AM05 gives zinc-blende cadmium selenide in F-43m (-0.8% uniaxial strain along [111]) an energy relative to the unstrained structure of 0.192 meV/atom and a σ (uniaxial, tension positive) of -0.481 GPa.
vdW-DF2 gives Ag5InF8 in I-4 a calculated bandgap of 0.2 eV.
DFT-PBEsol gives Co2Al2SnSi in Imma a volume of 15 A^3/atom.
DFT-r2SCAN gives thortveitite-type calcium pyroarsenate a formation energy per atom of -2.3 eV atom⁻¹.
MACE-MPA-0 (machine-learned potential) predicts that Na2Li2HfO4 in C2/m has a minimum optical phonon frequency ω_min at the Γ point (imaginary modes negative) of 122.2 1/cm.
r²SCAN+rVV10 gives Cd1 Hg2 In3 O3 Sb3 in Cm (remark: doubtful) a hole effective mass (harmonic mean over directions) of 0.296 m_e.
DFT (LDA) predicts that C1 Ga1 La2 Ni1 in P4/mmm has a N(E) within ~0.2 eV of E_F of 0.922 states/eV per atom.
LDA+U gives Cd3Zn2SSe4 in R3m a volume of 24 A^3/atom.
BLYP gives Cs2AcLaS3O in Pm (remark: doubtful) an average electron effective mass of 0.47 m_e.
DFT-r2SCAN gives Co2 Ge2 Lu1 in I4/mmm (-1.5% uniaxial strain along [001]) a volume of 15 A^3/atom.
When GeS (Pnma) is measured, the volume is 20.48 Å³/atom (diffraction). PBEsol+SOC predicts that rock-salt GeS in Fm-3m has a volume of 19 A^3/atom.
DFT-r2SCAN gives Cs2 O6 Os1 Sr1 in Fm-3m (on the lattice of Rb2SrOsO6) a minimum optical phonon frequency ω_min at the Γ point (imaginary modes negative) of 95.00 1/cm, a relative permittivity ε_r (electronic contribution, averaged over directions) of 4.264, a static refractive index n(0) averaged over directions of 2.065 and a birefringence Δn (n_e − n_o) of 0.000.